| Crystal | Space group | System | observed | Functional | Remark | Bulk modulus B [GPa] |
|---|---|---|---|---|---|---|
| Fe2Al3Ga | C2 | - | - | PET-OMat-S (machine-learned potential) | - | 119 |
| K2TlInSb2 | Cm | - | - | DFT-r2SCAN | - | 20 |
| BaRa2Ga3Si3H3 | R3 | on the lattice of BaRa2Al3Si3H3 | - | DFT-r2SCAN | - | 46 |
| CdRhTe | F-43m | - | - | DFT-r2SCAN | - | 102 |
| Ca3Mg2Li2P4 | P-3m1 | - | - | MACE-MPA-0+D3(BJ) (machine-learned potential) | - | 61 |
| HgCu3S3Te | P3m1 | - | - | DFT-PBEsol | - | 77 |
| MnAg3 | Pm-3m | - | - | SevenNet-l3i5 (machine-learned potential) | not the ground state | 102 |
| half-Heusler LuNiSb | F-43m | - | - | DFT-PBEsol | - | 109 |
| Co3PO7 | R3m | - | - | SevenNet-0 (machine-learned potential) | not the ground state | 66 |
| Ta2Au | C2/m | on the lattice of V2Au | - | PET-OMat-S (machine-learned potential) | - | 384 |
| Ba2NbO4 | I4/mmm | - | - | SevenNet-0 (machine-learned potential) | - | 83 |
| Al5Te6 | C2/m | - | - | DFT-PBEsol | - | 52 |
| KCuH3 | I4/mmm | on the lattice of KAuH3 | - | DFT-PBEsol | - | 8 |
| Sc2MoO6 | I-42m | on the lattice of Lu2MoO6 | - | DFT-PBEsol | - | 90 |
| Ba2UNiO6 | Fm-3m | - | - | MACE-MPA-0 (machine-learned potential) | - | 108 |
| MgPbSnSe3 | P3m1 | - | - | DFT-r2SCAN | - | 57 |
| Ti3IrCo2 | P-3m1 | - | - | MACE-MPA-0 (machine-learned potential) | - | 180 |
| Ti4Mo3 | Cm | - | - | EAM (force field) | - | 156 |
| CsAsH | C2/m | - | - | DFT-PBEsol | - | 11 |
| YLuC3N6 | Cm | - | - | PET-OMAD-S (machine-learned potential) | - | 100 |
| Sc2BiSe | Pmmn | - | - | PET-MAD-S 1.6 (machine-learned potential) | - | 66 |
| MgPtAu6 | I4/mmm | - | - | DFT-PBEsol | - | 165 |
| FeN | I4/mmm | - | FeN (P63/mmc): bulk modulus = 185 GPa (single crystal, single-crystal synchrotron XRD in a diamond anvil cell) | DFT-r2SCAN | - | 195 |
| Ce2MnCuSi4 | Amm2 | - | - | PET-OMat-S (machine-learned potential) | - | 98 |
| V2TaC2 | C2/c | - | - | DFT-PBEsol | - | 242 |
| Ce4Pt3GeIn2 | Amm2 | - | - | DFT-PBEsol | - | 102 |
| InAl3P3As | P3m1 | on the lattice of GaAl3P3As | - | DFT-r2SCAN | - | 103 |
| MoNi3Si5 | P3m1 | - | - | PET-OMat-S (machine-learned potential) | - | 157 |
| Al6TeO12 | R-3 | - | - | MACE-MPA-0 (machine-learned potential) | - | 221 |
| ScS2 | C2/m | - | - | DFT-PBEsol | - | 85 |
| CsRbAgBi | P21/m | - | - | PET-MAD-S 1.6 (machine-learned potential) | - | 15 |
| Co2PtNi3 | R-3m | - | - | EAM (force field) | - | 200 |